Computed values

trigonal SrSbAsO6 [P312] by SevenNet-0 (machine-learned potential) => volume 14.0 Å^3/atom
MgScSe2 [R-3m] by HISS => volume 20.2 Å^3/atom
thortveitite (Sc2Si2O7), biaxially strained by +1.5% in the (100) plane by DFT (LDA) => volume 11.4 Å^3/atom [experiment: unstrained Sc2Si2O7 (C2/m): volume = 11.47 Å³/atom (diffraction)]
trigonal GaBNSb [P3m1], biaxially strained by +3.6% in the (0001) plane by DFT (r2SCAN) => volume 16.1 Å^3/atom
zinc-blende ZnSe by PET-OMat-S (machine-learned potential) => volume 23.6 Å^3/atom [experiment: volume = 22.55 Å³/atom (diffraction)]
orthorhombic SrScPt2Ga4 [Amm2] by DFT-PBEsol => volume 18.2 Å^3/atom
tetragonal Pd5Au [P4/mmm] by optB88-vdW => volume 15.7 Å^3/atom
NbW2S4Te2 [Cm] by optB88-vdW => volume 21.6 Å^3/atom
monoclinic BAl4Sb5 [Cm] by OFR2 => volume 26.7 Å^3/atom
tetragonal ordered Mg0.4Hg0.4Zn0.2S [I-4m2] by DFT-PBEsol => volume 22.9 Å^3/atom
rhombohedral ordered In0.8Al0.2Sb [R3m] by BLYP+D3(BJ) => volume 34.0 Å^3/atom
orthorhombic AlInGa4PAs5 [Pmm2] by DFT-PBEsol => volume 23.1 Å^3/atom